Simulation summary

With vdW-DF-cx, we obtain for As4 Ge1 Se7 in P-3m1, trigonal a mass per unit volume of 5.71 g/cm3 and an E_hull (compound itself excluded from the hull) of 2 meV/atom.
Calculations on As12 P1 Sb3 Si8 Zn8 in C2, monoclinic with r2SCANh yield a net magnetization of 0.00 Bohr magnetons per atom.
With r2SCAN, against HSE06's band edges, we obtain for Ta_i in monoclinic Y2MoO6 a donor level below the CBM of 0.62 eV and a depth of the defect's deepest level from the nearer band edge of 1.59 eV.
Calculations on Bi1 Br48 Er7 Na24 in P-1, triclinic with r2SCAN+rVV10 yield a bulk modulus of 22 GPa.
Calculations on Al2 Be1 N4 Si1 in Pc, monoclinic with HSE06 yield a theoretical Eg of 6.42 eV.
With r2SCAN+rVV10, we obtain for SiTe3 in Pnma a volume per atom of 33.5 Å³ per atom.
Calculations on Fe3In3Si2 in P-1 with r2SCAN yield a G-modulus of 42 GPa and a modulus of elasticity of 106 GPa.
With r2SCAN, we obtain for Ca5Zn6 in Cmmm a net magnetization of 0.00 Bohr magnetons per atom.
With HSEsol, we obtain for tetragonal perovskite PTO a theoretical Eg (direct) of 3.92 eV, a theoretical energy gap including spin-orbit interaction of 2.90 eV, a mass per unit volume of 7.95 g/cm3 and an E_hull (compound itself excluded from the hull) of -19 meV/atom. In the lab, it shows a density of 7.9 g/cm³ (single crystal).
Calculations on LiCN (lithium cyanide) in Pnma, orthorhombic with r2SCAN yield a G-modulus of 4 GPa and a modulus of elasticity of 11 GPa.
Calculations on Gd1 O2 Sc1 in R-3m, rhombohedral with mBJ yield a theoretical TB-mBJ direct–fundamental bandgap difference ΔEg of 0.09 eV.
With r2SCAN+rVV10, we obtain for MgZnSeS in Pna21 a G-modulus of 23 GPa and a modulus of elasticity of 63 GPa.
Calculations on a (101) slab of Al1 Pd2 Pr1 in Pnma, orthorhombic with RPBE (remark: on (101), S next to Pr, H to Pd) yield a ΔE‡(H2S* dissociation, RPBE) of 0.05 eV and a RPBE transition-state energy for H2S dissociation of -0.373 eV.
Calculations on interstitial Ni in Fe6GaB2 in Immm with r2SCAN yield a relaxation volume of one Ni interstitial of 16.2 Å3 and a Δμ_tot of the cell upon incorporation of a single Ni atom of 1.24 Bohr magnetons.
Calculations on Co5Au3 in Cmmm with r2SCAN yield a volume per atom of 13.7 Å³ per atom.
With r2SCAN, we obtain for Fe1 Lu12 O28 Ta3 in C2, monoclinic a G-modulus of 92 GPa and a modulus of elasticity of 231 GPa.
With HSE06+D3, we obtain for Ag2 Ge1 S1 Te2 in Cmc21, orthorhombic an enthalpy of formation of -0.09 eV/atom.
Calculations on Cs4MgCl6 in R-3c with r2SCAN+rVV10 yield an enthalpy of formation of -2.33 eV/atom.
With the study of a defect (r2SCAN, against HSE06's band edges, with one trapped carrier's self-interaction removed), we obtain for K_Mg in B1 magnesium selenide a formation energy of the defect with the Fermi level at mid-gap, under growth conditions that favour it of 0.91 eV.
Calculations on Ni3(PO4)2 (nickel(II) phosphate) in Cmce, orthorhombic with r2SCAN+U yield a theoretical Eg (direct) of 3.84 eV. In the lab, Ni3(PO4)2 (P21/c) shows a band gap of 4.74 eV (powder, diffuse reflectance).
With r2SCAN+rVV10, we obtain for Cs1 I6 Ta1 in C2/c, monoclinic a mass per unit volume of 5.52 g/cm3, an E_hull (compound itself excluded from the hull) of -30 meV/atom and a cohesive energy of the solid of 3.11 eV/atom.
With r2SCAN, we obtain for Co1 Hf5 Sb2 in I4/mcm, tetragonal a mass per unit volume of 12.14 g/cm3, an E_hull (compound itself excluded from the hull) of 59 meV/atom, a cohesive energy of the solid of 5.68 eV/atom and an electronic density of states at the Fermi level N(EF) of 0.77 per eV per atom.
With r2SCAN+rVV10, we obtain for Ba2 Hg1 I6 in P21/c, monoclinic a G-modulus of 8 GPa and a modulus of elasticity of 22 GPa.
Calculations on the (110) surface of Zr3Si in P42/n (slab: large) with r2SCAN yield an adsorption energy E_ads of H at the r2SCAN level of -1.16 eV.
With r2SCAN, we obtain for KHo(CO3)2 in C2/c (remark: 4f moments left out) a net magnetization of 0.00 Bohr magnetons per atom.
Calculations on a (110) slab of Mn5 Si2 in P41212, tetragonal with RPBE yield an E_ads(O) from RPBE of -1.23 eV, an E_ads(N) from RPBE of -0.99 eV and a RPBE adsorption energy difference E_ads(N) − E_ads(O) of 0.241 eV.
With r2SCAN, we obtain for B3 Re7 in P63mc, hexagonal a bulk modulus of 389 GPa. When it is measured, the bulk modulus is 390 GPa (high-pressure X-ray diffraction).
With an optimally tuned hybrid (PBE-based), we obtain for β-aluminum titanate a theoretical optimally tuned hybrid-functional separation between the lowest direct gap and the fundamental gap of 0.26 eV, an optimally tuned αSR of 28.7 % and a WF spread Ω for the orbital used to tune the hybrid of 0.98 Å².
Calculations on interstitial Si in EuNiIn5 in P4/mmm with r2SCAN yield a relaxation volume of one Si interstitial of 23.1 Å3 and a Δμ_tot of the cell upon incorporation of a single Si atom of 0.00 Bohr magnetons.
With HSE06, we obtain for scheelite lutetium orthovanadate a theoretical Eg of 4.33 eV. Experiment gives LuVO4 (I41/amd) a band gap of 3.87 eV (luminescence excitation spectra).
Calculations on Ag1 C16 Si15 in Cm, monoclinic with r2SCAN yield a theoretical Eg of 0.59 eV.
With r2SCAN, we obtain for the (01-12) surface of Sc3AsTe2 in R-3m (remark: on (01−12), N next to Sc, H to As and Sc) an activation barrier Ea for dissociative adsorption of NH3(g) calculated with the r2SCAN functional of 0.25 eV, a NH3 dissociation barrier relative to the adsorbed molecule at the r2SCAN level of 1.41 eV and a transition-state energy ETS for dissociative adsorption of NH3 (r²SCAN) of 0.254 eV.